At the PBEsol level, CaPbCrNbO6 (F-43m, no. 216) shows an average volume per atom of 11.9 Å^3/atom.

At the PBE level, Co2AgPd (P-6m2, no. 187) (+1.6% uniaxial deformation along [1-100], cell otherwise fixed) shows a magnetization M of 0.98 μB per atom.

At the PBE0@PBE level, a nanosheet of LiO4Br shows a calculated bandgap energy of 6.43 eV.

According to PBEsol, PdAu7 (Cmmm, no. 65) (-3% axial strain in the [100] direction) has an average volume per atom of 16.8 Å^3/atom.

At the PET-MAD-S 1.6 (machine-learned potential) level, Hf2WTiO8 (C2/m, no. 12) ((010) plane strained biaxially by -0.8%) shows an average volume per atom of 11.7 Å^3/atom.

At the PW91 level, K2GeF6 (P-3m1) shows a calculated bandgap energy of 6.17 eV.

At the r2SCAN level, ordered Ba0.5Sr0.5TiO3 (P4mm, no. 99) shows an a-axis lattice constant of 3.950 Å, a unit cell dimension c of 7.978 Å, a ρ of 5.560 g/cm^3 and an average nearest-neighbor distance of 2.092 Å.

At the GFN1-xTB (tight binding) level, a nanosheet of ordered W0.5Mo0.5S1.5Se0.5 (in-plane uniaxial ε = -0.8%, ⊥ shortest lattice translation) shows an effective mass of electrons of 0.55 m_0.

At the PET-OMat-S+D3(BJ) (machine-learned potential) level, WMoS2Se2 (P-6m2) (+3% biaxial strain in the (0001) plane, other dimensions held) shows a strain energy Es of 25.36 meV/atom and a ⟨σ∥⟩ (tension positive) of 6.880 GPa.

According to LDA, PdPtS4O10 (P-1) (on the lattice of PdPtSe4O10) has a calculated minimum direct energy gap of 0.730 eV.

According to r2SCAN, cubic perovskite strontium hafnate has a Hill shear modulus of 109.8 GPa, an E_VRH of 273.8 GPa, an elastic constant C11 of 376.6 GPa, an elastic constant C12 of 81.83 GPa and an elastic constant C44 of 90.04 GPa. Measurements on SrHfO3 (Pnma) find a Young's modulus of 219.8 GPa (polycrystal). Measurements on SrHfO3 (orthorhombic perovskite, Pnma) find a shear modulus of 87.9 GPa (ceramic, 298 K, 91% dense, ultrasonic pulse-echo).

According to PBEsol, LiCaSn2 (F-43m) has a wavenumber of the lowest-lying optical phonon at the Brillouin zone centre (negative if imaginary) of 65.26 cm-1.